{"compound": "ErOBr", "space_group": "P4/nmm", "method": "r²SCAN+rVV10", "average volume per atom [Å³/atom]": 19.6}
{"compound": "LiIn₃", "space_group": "I4/mmm, no. 139", "method": "r2SCAN", "average volume per atom [Å³/atom]": 23.0}
{"compound": "Mg₅ScAl₇Si₅N₁₈", "space_group": "P1, no. 1", "method": "r2SCAN", "average volume per atom [Å³/atom]": 10.7}
{"compound": "SrCoO₃", "space_group": "I4/mmm, no. 139", "observed": "SrCoO3 (Pm-3m): volume 11.23 Å³/atom (diffraction)", "method": "r2SCAN", "average volume per atom [Å³/atom]": 11.3}
{"compound": "Mo₂ReAlSi₅", "space_group": "I4mm, no. 107", "method": "r2SCAN", "average volume per atom [Å³/atom]": 13.4}
{"compound": "Cs2Be2O3", "space_group": "P21/c", "method": "r²SCAN+rVV10", "average volume per atom [Å³/atom]": 19.9}
{"compound": "CoRh(BO₃)₂", "space_group": "R3̄, no. 148", "method": "r2SCAN", "average volume per atom [Å³/atom]": 8.4}
{"compound": "Ca₂Ti₃O₈", "space_group": "Cmm2, no. 35", "method": "r2SCAN", "average volume per atom [Å³/atom]": 13.1}
{"compound": "Zr6WSb2", "space_group": "P-62m", "method": "PBEsol", "average volume per atom [Å³/atom]": 21.4}
{"compound": "Mg₄SbS₂Br", "space_group": "I4̄2m, no. 121", "method": "r²SCAN+rVV10", "average volume per atom [Å³/atom]": 26.7}
{"compound": "Na3LuSb2F12", "space_group": "P3", "method": "r2SCAN", "average volume per atom [Å³/atom]": 12.8}
{"compound": "TlPb(CO₃)F", "space_group": "P6̄m2, no. 187", "method": "r2SCAN", "average volume per atom [Å³/atom]": 17.1}